Simulation summary

Formula  Symmetry  lab value  Method  Result
triclinic Ba6Al4B14O33  No. 2  volume = 12.44 Å³/atom (290 K, diffraction)  AM05  volume 12.7 Å³ per atom
orthorhombic InSmBa2Se5  No. 36  a = 4.287, b = 18.805, c = 13.25 Å (153 K, diffraction, on the paper's own axes)  GGA-PBE  lattice constant a 4.333 Å; lattice constant b 19.268 Å; lattice constant c 13.450 Å